GGA-PBE gives orthorhombic CaZrO3 an energy of formation of -3.29 eV per atom. Experimentally, it has a formation enthalpy of -1776 kJ/mol (powder, 298.15 K, hydrofluoric acid solution calorimetry).

vdW-DF2 gives inverse spinel CoGa2O4 (No. 74) a calculated band gap of 0.00 eV. Experimentally, CoGa2O4 (spinel, Fd-3m) has a band gap of 3.55 eV.

B3LYP gives KInS2 (C2/c) an energy of formation of -1.14 eV per atom.

BLYP gives RbFeMo2O8 (No. 164) a highest phonon at Γ with LO-TO splitting of 912 cm⁻¹.

B3LYP predicts that rocksalt NaCl has a highest phonon at Γ with LO-TO splitting of 248 cm⁻¹ and a LO phonon at Γ of 248 cm⁻¹. In the lab, NaCl (Fm-3m) shows a zone-centre LO phonon of 265 cm⁻¹.

r²SCAN predicts that α-NaVO3 has an energy of formation of -2.50 eV per atom. Experimentally, it has a formation enthalpy of -1148 kJ/mol (298 K, Barin's thermochemical tables).

PBE0 gives distorted inverse spinel LiCuVO4 a lattice constant a of 5.616 Å, a lattice constant b of 5.753 Å and a lattice constant c of 8.886 Å. Experiment gives it a = 5.662, c = 8.758 Å (orthorhombic, Imma setting, diffraction, on the paper's own axes).

BLYP predicts that spinel ZnCr2O4 (remark: without LO-TO splitting) has a top optical phonon of 630 cm⁻¹. Measurements on it find a highest zone-centre phonon of 688 cm⁻¹ (cubic spinel, single crystal, 300 K, Raman scattering).

AM05 gives Ta2AlC MAX phase (P63/mmc) an elastic constant C33 of 346 GPa, an elastic constant C44 of 163 GPa and an elastic constant C66 of 121 GPa.

RPBE predicts that La4InSbS9 (No. 92) has a volume of 26.7 Å³ per atom. As measured, it has a volume of 24.90 Å³/atom (293 K, diffraction).

r²SCAN gives Rb5Li6B11O22 (No. 5) a cohesive energy of 5.74 eV per atom.

HSE06+D3 gives siderite (FeCO3) (remark: D3 may have made this false) a volume of 9.6 Å³ per atom. Experimentally, FeCO3 (R-3c) has a volume of 9.75 Å³/atom (diffraction).

BLYP gives fluorite-type SrCl2 (Fm-3m) an electronic permittivity of 2.79. Measurements on it find an electronic permittivity of 2.72 (fluorite, low temperature).

r²SCAN gives PbF2 (Fm-3m) an electronic permittivity of 3.18. In the lab, it shows an electronic permittivity of 2.9 (fluorite, approximate value).

r²SCAN+D3 gives cubic BaSnO3 (Pm-3m) an energy of formation of -2.53 eV per atom.

r²SCAN gives LiCu3TiS4 (P-43m) a volume of 18.2 Å³ per atom.

G0W0@r²SCAN predicts that cristobalite-type BPO4 (No. 82) (on the r2SCAN structure) has a calculated band gap of 11.24 eV.

PET-OMATPES (a learned potential that was trained on r²SCAN), at its own relaxed structure and not DFT's predicts that SbO2 (Pna21) has a volume of 13.0 Å³ per atom. Experiment gives it a volume of 12.83 Å³/atom (diffraction).

GGA-PBEsol predicts that YbCl2 (No. 61) has a lattice constant a of 6.558 Å, a lattice constant b of 12.802 Å and a lattice constant c of 6.813 Å. Measurements on it find a = 6.7, b = 13.18, c = 6.96 Å (diffraction, on the paper's own axes).

r²SCANh predicts that perovskite KNiF3 (No. 221) has an energy of formation of -2.81 eV per atom.

SCAN gives CaTiSiO5 (C2/c) a bulk modulus of 135 GPa. In the lab, it shows a bulk modulus of 131.4 GPa (titanite structure, A2/a, isothermal, high-pressure phase, fit to data above 3.6 GPa, K' fixed at 4, high-pressure X-ray diffraction).

B3LYP gives Co2Si (No. 62) a volume of 11.2 Å³ per atom. In the lab, it shows a volume of 10.89 Å³/atom (diffraction).

BLYP gives GdVO4 (I41/amd) an isotropic shear modulus of 44.5 GPa, an isotropic Young's modulus of 118 GPa, an isotropic Poisson's ratio of 0.326, an elastic constant C11 of 199 GPa, an elastic constant C12 of 36.9 GPa and an elastic constant C13 of 75.0 GPa.

vdW-DF3-opt2 gives Pd2Ga (Pnma) an energy of formation of -0.62 eV per atom. When it is measured, the formation enthalpy is -193.2 kJ/mol (powder, direct synthesis calorimetry).